DFT results

## LiCuAl2Se2S2 (C2)
GGA-PBEsol results
hole effective mass m_h* harmonically averaged over directions: 0.675 m_e

## C2H6Cd (P21/c), +6.75% shear strain between [010] and [100]
sX-LDA results
calculated bandgap energy: 4.03 eV

## AuCuO (P21/m), under biaxial strain of +0.5% in the (100) plane
r²SCAN results
calculated E_g^dir: 0.366 eV

## Eu2H3I (P-3m1)
GGA-PBEsol results
calculated density: 7.005 g/cm^3
average distance from each atom to its closest neighbor: 2.535 Å
lattice constant a: 4.032 Å
c lattice constant: 7.306 Å
mean I-site bond distance (CN = 14): 3.440 Å

## MnPd4Au (P-1)
GGA-PBEsol results
electronic DOS in a window of about ±0.4 eV centered on the Fermi energy: 0.882 states/eV per atom
highest phonon frequency at q = 0 for the cell used in the calculation: 213.2 cm-1
max. atomic spin moment m_s: 3.924 Bohr magnetons

## GeSnO3 (R3m)
rSCAN results
V/N: 13.5 Å3/atom

## Rb3KCu2Sb2 (Pm), uniaxial strain ∥ [100]: -2.4%
GGA-PBEsol results
remark: doubtful
hole effective mass m_h* harmonically averaged over directions: 1.994 m_e

## MoF6 (P-31m), at 0.5 GPa
HSE06+D3 results
volumetric change: -5.216 %

## Al2Se3S2 (Cm)
r²SCAN results
V/N: 23.8 Å3/atom

## MoAu7 (P-6m2)
EAM (force field) results
remark: without LO-TO splitting
top zone-centre optical mode: 144 cm-1

## ZnTiO3 (I4/mcm)
GGA-PBEsol results
remark: doubtful
hole effective mass m_h* harmonically averaged over directions: 0.597 m_e

## ordered Ga0.4Al0.6N (C2/m)
PBE0 results
calculated E_g^dir: 4.951 eV
experiment: Ga0.4Al0.6N (alloy, P63mc): band gap 5.0 eV (film, 10 K, band-edge photoluminescence peak)